Calculated properties

At the r²SCAN level, SrO3 (space group Aea2) shows an electron effective mass m* of 1.26 m_0.

According to mBEEF, Sr4SbPBr2 (space group I-4m2) (at 1 GPa) has a calculated band gap of 1.74 eV.

According to GGA-PBEsol, Zr3TiO (space group Pm-3m) has a ΔEf of -1.16 eV per atom.

At the PET-OMAD-S (machine-learned potential) level, CdAlBiTe (space group R3m) (remark: without LO-TO splitting) shows a highest Γ-point phonon frequency of 288 cm⁻¹.

At the GGA-PBEsol level, Rh2Ni4AlGe5 (space group I4/mmm) shows an average DOS within approximately ±0.4 eV of the Fermi level of 0.564 states/eV per atom, a VRH shear modulus G of 26.02 GPa, a polycrystalline Young's modulus (Hill) of 74.36 GPa, a C11 of 221.2 GPa, a C12 of 141.0 GPa and a C13 of 157.0 GPa.

According to GFN1-xTB (tight binding), titanium(IV) selenide (TiSe2) (space group Pbcn) (-2.4% biaxial strain in (001), no Poisson relaxation) (remark: doubtful: it relaxed to a cell whose proportions differ from the given one's by over 8%; without LO-TO splitting) has a highest Γ-point phonon frequency of 282 cm⁻¹.

At the HSE level, NbNi2 (space group Cmcm) (-0.8% biaxial strain in the (001) plane) (remark: doubtful) shows a cell volume per atom of 12.7 Å³/atom.

According to GGA-PBEsol, BaSrO2 (space group Pbcm) (2 + 2 superlattice) has a cell volume per atom of 18.2 Å³/atom.

At the AM05 level, W2GaC (space group P63/mmc) (under 4.5 GPa) shows an average DOS within approximately ±0.2 eV of the Fermi level of 0.510 states/eV per atom.

According to GFN1-xTB (tight binding), In2Al4P3As3 (space group P3m1) (+2% isotropic strain within the (0001) plane) (remark: without LO-TO splitting) has a highest Γ-point phonon frequency of 423 cm⁻¹.

According to MACE-MPA-0 (machine-learned potential), L21 TiNi2In (remark: without LO-TO splitting) has a highest Γ-point phonon frequency of 185 cm⁻¹.

At the LDA level, epsilon-indium(II) selenide (space group P-6m2) (+1.12% [1-100]/[0001] shear strain) shows a calculated lowest direct bandgap of 0.180 eV. Experimentally, unstrained InSe (P-6m2) has a band gap of 1.31 eV (4 K, near-band-edge photoluminescence peak).

According to r²SCAN, Ag2TlBiCl6 (space group R3) (+2% isotropic strain within the (0001) plane) has a static εr of 14.1.

At the GGA-PBEsol level, Ga7P6As (space group R3m) shows a C13 of 38.81 GPa, a C33 of 170.1 GPa, a C44 of 45.73 GPa, a Poisson's ratio (Voigt–Reuss–Hill average) of 0.241, an empirical-model Hv of 7.783 GPa and a longitudinal sound velocity vl (polycrystalline) of 5.902 km s⁻¹.

According to PET-MAD-S 1.6 (machine-learned potential), WMo8 (space group I4/mmm) (+3.6% biaxial strain in (100), no Poisson relaxation) (remark: without LO-TO splitting) has a highest Γ-point phonon frequency of 238 cm⁻¹.

According to GGA-PBEsol, La2GaSn2Ge (space group P-6m2) has a C33 of 81.32 GPa, a C44 of 41.57 GPa, a polarization-averaged intraband plasma energy of 3.816 eV, an in-plane Drude plasma frequency of 4.061 eV, a c-axis Drude plasma frequency of 3.273 eV and a bulk resistivity × MFP, directional mean of 18.43 10⁻¹⁶ Ω m².

According to HSE, MgZrTeO6 (space group P312) (+2% isotropic strain within the (11-20) plane) (remark: without LO-TO splitting) has a highest Γ-point phonon frequency of 693 cm⁻¹.

At the HSE level, MgScAlO4 (space group Imma) shows a mass density of 3.564 g/cc, a mean NN distance of 1.958 Å, a unit cell dimension a of 5.856 Å, a unit-cell edge length b of 6.060 Å, a unit-cell parameter c of 8.415 Å and an avg. NN distance at the Sc site (6 neighbors) of 2.076 Å.

According to r2SCAN+D3(BJ), SrCaRuH6 (space group F-43m) has a mean clamped-ion dielectric constant of 4.194, a long-wavelength index of refraction (isotropic average) of 2.048 and an extraordinary minus ordinary refractive index of 0.000.

At the BLYP level, ScInN2 (space group C2/m) (+1.2% uniaxial deformation along [001]) shows a calculated lowest direct bandgap of 1.519 eV.

At the r2SCAN+SOC level, PdZnSb2 (space group P-3m1) shows a ΔEf of -0.23 eV per atom.

According to r²SCAN, copper aluminium ditelluride (CuAlTe2) (space group R3m) (+1.5% uniaxial deformation along [1-100]) has an average Poisson strain of -0.447 %.

At the GGA-PBEsol level, Fe4Al3Ge (space group P4/mmm) shows a B0 of 199 GPa.

At the HSE level, AgInGa (space group Ima2) shows a calculated band gap of 0.00 eV.

At the HSE level, Pd2PtSn (space group P4/mmm) (remark: without LO-TO splitting) shows a highest Γ-point phonon frequency of 199 cm⁻¹.

At the GGA-PBEsol level, Ce2O2S (space group P-3m1) (fixed Sm2O2S cell) (remark: without LO-TO splitting) shows a highest Γ-point phonon frequency of 375 cm⁻¹.

According to r²SCAN, CdBe2S2Se (space group Imm2) (remark: doubtful) has a reciprocal of the direction-averaged inverse hole effective mass of 0.777 m_0.

According to PET-OMat-S (machine-learned potential), SrRuGe3 (space group I4mm) has a B0 of 73 GPa.

According to GGA-PBEsol, CdHgZn2Te4 (space group Cm) (uniaxial strain ∥ [100]: +2%, transverse dimensions constant) has a lowest optical phonon frequency at Γ (imaginary shown as negative) of 26.32 cm⁻¹.

At the GGA-PBEsol level, 3R-copper aluminum dioxide (uniaxial strain ∥ [11-20]: +1.6%, transverse dimensions constant) shows an energy relative to the unstrained structure of 2.289 meV per atom and a σ (uniaxial, tension positive) of 4.539 GPa.

According to vdW-DF-cx, Si2Se3 (space group R-3m) (fixed Ge2Se3 cell) has an average DOS within approximately ±0.2 eV of the Fermi level of 0.291 states/eV per atom.

At the r²SCAN level, NaCO3 (space group R-3c) shows a lowest optical phonon frequency at Γ (imaginary shown as negative) of 106.4 cm⁻¹.